Computed values

crystal  symmetry  functional  volume per atom [Å³ per atom]  expt.
AlCd4PS4  I-4  r2SCAN  24.3  -
scandium oxybromide (ScOBr)  Pmmn  r2SCAN  21.0  volume = 20.36 Å³/atom (293 K, diffraction)